Compound & Symmetry & Case & Method & Result & measured \\
\hline
orthorhombic PtAgCuAl & No. 47 & at a pressure of 9 GPa & GGA-PBE & DOS within ~0.2 eV of E$_F$ 0.357 states/eV per atom; Fermi-surface average of v$_F$ 7.180 10⁵ m/s & - \\
tetragonal LaIrSi$_3$ & No. 107 & (110)-plane biaxial strain: -0.75% & MACE-MPA-0 (machine-learned potential) & volume per atom 18.2 Å³/atom & unstrained LaIrSi3 (I4mm): volume = 17.99 Å³/atom (diffraction) \\